Within rSCAN, GeSi2 in P-3m1 (+2.4% axial strain in the [1-100] direction) is found to have a hole mass (harmonic mean over directions) of 0.169 m_e, an energy relative to the unstrained cell of 6.035 meV/atom and a uniaxial stress, positive in tension of 3.844 GPa.
WSiC2 in P63mc was studied in DFT (PBE), where its volume equals 11.8 Å³/atom.
Within PW91, AlB2-type VB2 in P6/mmm is found to have a theoretical band gap of 0.00 eV. Experiment gives it a band gap of 0 eV (a metal, no gap).
WS3 in Imma was studied in DFT (PBEsol), where its volume equals 18.8 Å³/atom.
CuSnO3 in R32 was studied in DFT (r2SCAN), where its volume equals 11.3 Å³/atom.
ordered MoSSe0.75Te0.25 in P3m1 (+0.75% biaxial strain parallel to (0001)) was studied in PBE+D3(BJ), where its lattice constant a equals 3.261 Å, its lattice constant c equals 24.93 Å, its density equals 6.341 g/cm³, its mean distance to the nearest neighbour equals 2.467 Å, its shortest distance from S to its first shell of neighbours equals 2.405 Å and its longest distance from S to its first shell of neighbours equals 2.417 Å.
Within SCAN, rock-salt GaN in Fm-3m is found to have a volume of 9.4 Å³/atom. Measurements on GaN (P63mc) find a volume of 11.52 Å³/atom (diffraction).
Within DFT-LDA, an atomically thin sheet of TiPSe3 (at the lattice parameters of TiPS3) (remark: doubtful) is found to have a density of states at the Fermi level of 0.757 states/eV per atom, a spin polarisation near the Fermi level of 0.32 % and a largest spin moment on one atom of 0.442 μB.
AlB3N4 in Imm2 was studied in PBE+D3(BJ) (remark: doubtful), where its hole mass (harmonic mean over directions) equals 1.123 m_e.
ordered Cs0.5Li0.5BiO3 in R3 was studied in DFT (PBEsol), where its theoretical band gap equals 0.00 eV.
Within DFT (PBEsol), Li2MgZrO4 in I-4m2 (+0.8% axial strain in the [001] direction) (remark: without LO-TO splitting) is found to have a highest zone-center phonon frequency of 535 cm-1.
ordered In0.5Al0.5P0.5As0.5 in R3m (-0.5% biaxial strain parallel to (0001)) was studied in DFT (PBEsol), where its hole mass (harmonic mean over directions) equals 0.158 m_e, its energy relative to the unstrained cell equals 0.556 meV/atom and its mean in-plane stress, positive in tension equals -0.724 GPa.